DFT results

Within HSE06, La4CmN5 (I4) is found to have a calculated bandgap of 0.85 eV.

Ca2Y (P-3m1) was studied in r²SCAN, where its calculated bandgap equals 0.00 eV.

SrTcO3 (Imma) was studied in HSE06, where its calculated bandgap equals 2.63 eV.

cubic diplutonium trioxide was studied in HSE06, where its calculated bandgap equals 1.30 eV.

Ca3CuRhO6 (C2/c) was studied in HSE06, where its calculated bandgap equals 1.47 eV.

Within HSE06, Th3AmO8 (R-3m) is found to have a calculated bandgap of 2.22 eV.

Fr2RbZrOF5 (I4mm) was studied in HSE06, where its calculated bandgap equals 5.97 eV.

elpasolite cesium sodium indium chloride was studied in HSE06, where its calculated bandgap equals 4.57 eV. When Cs2NaInCl6 (Fm-3m) is measured, the optical gap is 4.9 eV (powder, UV-vis absorption).

Within r2SCAN+rVV10, C17H16O2 (P-1) is found to have a calculated bandgap of 4.09 eV.

Ag3AuSe2 (R32) was studied in HSE06, where its calculated bandgap equals 0.61 eV. In the lab, Ag3AuSe2 (I4132) shows a band gap of 0.9 eV (powder, diffuse reflectance).

Within HSE06, Ag8TiSe6 (Pmn21) is found to have a calculated bandgap of 1.31 eV.

Within HSE06, Ca3Ag2Zn2P4 (P-3m1) is found to have a calculated bandgap of 0.09 eV.